DFT results

[EAM (force field)] C15 ZrMo2 (space group Fd-3m), -1.2% biaxial strain in the (001) plane: volume per atom = 17.9 Å³ per atom [experiment: unstrained ZrMo2 (Fd-3m): volume = 18.20 Å³/atom (diffraction)]
[DFT (PBEsol)] Cd3SnS4 (space group P4/mmm): volume per atom = 20.6 Å³ per atom
[rigid-ion Morse (force field)] rutile tin dioxide, at 3 GPa: volume per atom = 11.8 Å³ per atom [experiment: SnO2 (P42/mnm) at ambient pressure: volume = 11.92 Å³/atom (diffraction)]
[DFT (PBEsol)] In₃STe₂ (space group P-3m1): volume per atom = 26.7 Å³ per atom
[DFT (PBE)] Cs₃LiF₄ (cesium lithium fluoride) (space group Pm-3m): volume per atom = 25.6 Å³ per atom
[DFT (PBEsol)] bcc potassium, at 2 GPa: volume per atom = 52.4 Å³ per atom [experiment: K (Im-3m) at ambient pressure: volume = 75.62 Å³/atom (diffraction)]
[GFN1-xTB (tight binding)] Ge₂Si (space group I4₁/amd): volume per atom = 23.6 Å³ per atom
[r2SCAN meta-GGA] NiAl (space group R-3m): volume per atom = 12.2 Å³ per atom [experiment: NiAl (Pm-3m): volume = 11.96 Å³/atom (diffraction)]
[PET-MAD-S 1.6+D3(BJ) (machine-learned potential)] Cs2PbCl6 (space group Fm-3m), +2.4% biaxial strain in the (001) plane: volume per atom = 32.0 Å³ per atom [experiment: unstrained Cs2PbCl6 (Fm-3m): volume = 31.38 Å³/atom (diffraction)]
[DFT (PBEsol)] InAlN₂ (indium aluminum nitride) (space group R-3m): volume per atom = 10.4 Å³ per atom
[r2SCAN meta-GGA] Al₂InP₂As (space group P3m1): volume per atom = 22.9 Å³ per atom
[MS2] BeAlNi₂ intermetallic (space group Fm-3m): volume per atom = 10.3 Å³ per atom
[DFT (PBE)] NaTiS2 (space group R-3m): volume per atom = 18.3 Å³ per atom [experiment: volume = 17.87 Å³/atom (diffraction)]
[DFT (PBEsol)] rock-salt titanium nitride: volume per atom = 9.3 Å³ per atom [experiment: volume = 9.49 Å³/atom (diffraction)]
[DFT (PBE)] MoSi2-type AlAu2 (space group I4/mmm): volume per atom = 17.0 Å³ per atom
[MACE-MPA-0 (machine-learned potential)] IrRhAl2 (space group P4/mmm): volume per atom = 13.6 Å³ per atom
[DFT (PBEsol)] sodium zinc antimonide (space group P4/nmm), (001) biaxial strain, ε = +1%: volume per atom = 24.1 Å³ per atom [experiment: unstrained NaZnSb (P4/nmm): volume = 24.61 Å³/atom (diffraction)]
[PET-OMAD-S (machine-learned potential)] AlGa₂P₂As (space group I-4m2): volume per atom = 21.1 Å³ per atom
[DFT (PBEsol)] MgCu2-type Al₂Sc: volume per atom = 17.8 Å³ per atom
[DFT (PBEsol)] LaAuGe (lanthanum gold germanide) (space group P6₃mc), under uniaxial strain of +1.6% in the [0001] direction: volume per atom = 23.1 Å³ per atom [experiment: unstrained LaAuGe (P63mc): volume = 23.45 Å³/atom (diffraction)]
[PET-OMat-S (machine-learned potential)] ScAuGe (scandium gold germanide) (space group P6₃mc), (0001) biaxial strain, ε = -4.5%: volume per atom = 18.1 Å³ per atom [experiment: unstrained ScAuGe (P63mc): volume = 18.34 Å³/atom (diffraction)]
[RPBE] barium nitride hydride (space group R-3m), (0001) biaxial strain, ε = -0.5%: volume per atom = 25.4 Å³ per atom [experiment: unstrained Ba2NH (R-3m): volume = 23.97 Å³/atom (293 K, diffraction)]
[SevenNet-0 (machine-learned potential)] HfZr₃N₄ (hafnium zirconium nitride) (space group P4/mmm): volume per atom = 12.1 Å³ per atom
[DFT (PBE)] KTaO3 (space group Pm-3m): volume per atom = 13.1 Å³ per atom [experiment: volume = 12.69 Å³/atom (298 K, diffraction)]
[PET-OMAD-S (machine-learned potential)] half-Heusler PdScSb (space group F-43m): volume per atom = 20.8 Å³ per atom
[DFT (PBEsol)] fluorite-type LuH2 (space group Fm-3m): volume per atom = 10.2 Å³ per atom [experiment: volume = 10.62 Å³/atom (diffraction)]
[PET-OMAD-S (machine-learned potential)] zircon-type calcium chromate: volume per atom = 13.5 Å³ per atom [experiment: volume = 13.89 Å³/atom (diffraction)]
[PET-OMAD-S (machine-learned potential)] bcc molybdenum, at 5 GPa: volume per atom = 15.0 Å³ per atom [experiment: Mo (Im-3m) at ambient pressure: volume = 15.57 Å³/atom (diffraction)]
[GFN1-xTB (tight binding)] Ga₄P₃As (space group P-4m2): volume per atom = 22.8 Å³ per atom
[DFT (PBEsol)] ilmenite-type MgGeO3 (space group R-3), at 4 GPa: volume per atom = 9.6 Å³ per atom [experiment: MgGeO3 (R-3) at ambient pressure: volume = 9.67 Å³/atom (diffraction)]
[DFT (PBEsol)] WSi2C3 (space group P3m1): volume per atom = 11.1 Å³ per atom
[rVV10] WMoIrAg intermetallic (space group Pmm2): volume per atom = 16.1 Å³ per atom